Computed values

[SevenNet-0 (machine-learned potential)] SrMg2Ti2O7 in P1, Cm order with 67% unlike pairs: volume = 11.7 Å³/atom
[r²SCAN] Cu2NiMoO6 in R3 (remark: doubtful: so small a gap may close between the k-points): calculated energy band gap = 0.06 eV
[HSE06@PBE] Zn2SnSiO6 in R3, on the lattice of Zn2SnGeO6: calculated minimum direct energy gap = 3.432 eV
[AM05] MgZnMo2O8 in P2, +0.75% shear strain between [010] and [001]: calculated energy band gap = 2.32 eV
[r²SCAN] Ni5Al4Ge in P4/mmm: density of electronic states g(E) within roughly 0.2 eV on either side of the Fermi level = 0.383 states/eV per atom
[GGA-PBEsol] V2Mn3CoGe2 in R3m, on the lattice of V2Mn3CoSn2: average nearest-neighbor distance ⟨dNN⟩ = 2.511 Å, ⟨dNN⟩ (Ge site, 8-fold coordination) = 2.563 Å
[PET-OMat-S (machine-learned potential)] CrCoGe in P6_3/mmc: volume = 12.2 Å³/atom [experiment: volume 12.43 Å³/atom (300 K, diffraction)]
[MACE-MPA-0 (machine-learned potential)] Mo2Co4PtGeSi4 in I4mm: elastic tensor component C44 = 91.39 GPa, ν (Hill average) = 0.379, speed of sound (longitudinal, polycrystalline) = 5.999 km s⁻¹, polycrystalline shear wave velocity = 2.650 km s⁻¹, Debye characteristic temperature from elastic data = 386.8 K
[PET-OMat-S (machine-learned potential)] PtZn2Ge in P6_3/mmc, +3% biaxial strain in the (0001) plane, other dimensions held: strain energy = 23.64 meV per atom, mean biaxial stress (tension positive) = 6.965 GPa
[r²SCAN] Zr4Co3NiSi4 in Pm: density of electronic states g(E) within roughly 0.4 eV on either side of the Fermi level = 0.652 states/eV per atom
[mBEEF] Sr3ZrFeRuO9 in P3m1: density of electronic states g(E) within roughly 0.4 eV on either side of the Fermi level = 0.191 states/eV per atom, spin polarization near EF = -96.92 %, largest single-site spin moment (m_max) = 1.666 Bohr magnetons
[r²SCAN] RbK2Ag3C6 in C2/m: effective mass of electrons = 0.59 m₀
[HSE06@PBE] cesium silver bismuth bromide double perovskite: calculated energy band gap = 2.05 eV [experiment: band gap 2.19 eV (double perovskite)]
[PBEsol+DMFT] VWB4 in Pmmm: max. long-lived d moment (PM state) = 0.255 Bohr magnetons, maximum instantaneous local moment of a d shell = 1.810 Bohr magnetons, m*/m_band = 1.175
[MACE-MPA-0 (machine-learned potential)] MgMnCuPt in F-43m (remark: not the ground state): formation energy = -0.34 eV atom⁻¹
[GGA-PBEsol] PbSrPBr in R3m, on the lattice of BaSrPBr: bulk modulus K = 14 GPa
[GGA-PBEsol] PbMn2Cl6 in P-31m: formation energy = -1.09 eV atom⁻¹
[r²SCAN] CaMoF6 in Fm-3m: formation energy = -3.27 eV atom⁻¹
[GGA-PBEsol] Cs2RuF6 in P-3m1: volume = 18.4 Å³/atom
[r2SCAN+rVV10] Cs2NiF5 in P4/mmm: net magnetization = 0.00 Bohr magnetons per atom
[HSE] Mg2Cd3Se3Te2 in R3m, -3% biaxial strain in the (10-10) plane: calculated energy band gap = 1.14 eV
[GGA-PBEsol] Ti3Co2NiSi3 in Cm, -0.75% biaxial strain in the (001) plane: density of electronic states g(E) within roughly 0.2 eV on either side of the Fermi level = 0.544 states/eV per atom, strain energy = 1.125 meV per atom, mean biaxial stress (tension positive) = -1.732 GPa
[GGA-PBEsol] SrCu2O3 in Pmmn, at 5 GPa: a = 3.887 Å, b lattice parameter = 11.38 Å, unit-cell edge length c = 3.368 Å, ρ = 5.856 g/cm3, average nearest-neighbor distance ⟨dNN⟩ = 1.990 Å, d_min(Sr–first shell) = 2.567 Å
[SCAN0] LaLuAl2O6 in P4/mmm, at 3 GPa: calculated minimum direct energy gap = 6.309 eV
[r²SCAN] Ti6C5S in C2/m, at 3 GPa: a = 5.434 Å, b lattice parameter = 9.394 Å, unit-cell edge length c = 5.411 Å, ρ = 4.844 g/cm3, average nearest-neighbor distance ⟨dNN⟩ = 2.120 Å, d_min(Ti–first shell) = 2.068 Å
[mTASK] PuGa2 in P6/mmm, +0.75% biaxial strain in the (11-20) plane: density of electronic states g(E) within roughly 0.2 eV on either side of the Fermi level = 0.846 states/eV per atom, average Fermi velocity = 2.530 10⁵ m/s, spin polarization near EF = 60.84 %, largest single-site spin moment (m_max) = 5.648 Bohr magnetons
[MACE-MPA-0 (machine-learned potential)] Sn6Pb5Si5 in P3m1: volume = 32.1 Å³/atom
[r²SCAN] LaMnNP in P4/nmm, spins ferromagnetic: calculated energy band gap = 0.00 eV
[r2SCAN+D3(BJ)] Hf2SnTe6 in C2/m: density of electronic states g(E) within roughly 0.2 eV on either side of the Fermi level = 0.316 states/eV per atom, Hill shear modulus = 12.92 GPa, Hill Young's modulus EH = 33.01 GPa, ν (Hill average) = 0.277
[GGA-PBEsol] Pb3SnHgSe5 in R3m: formation energy = -0.42 eV atom⁻¹
[r²SCAN] LiNbRhAl in F-43m (remark: doubtful: the gap is so narrow that the bands may be inverted): reciprocal of the direction-averaged inverse hole effective mass = 0.258 m₀
[optB88-vdW] CuPdSn6 in R-3, on the lattice of CuAuSn6: density of electronic states g(E) within roughly 0.2 eV on either side of the Fermi level = 0.475 states/eV per atom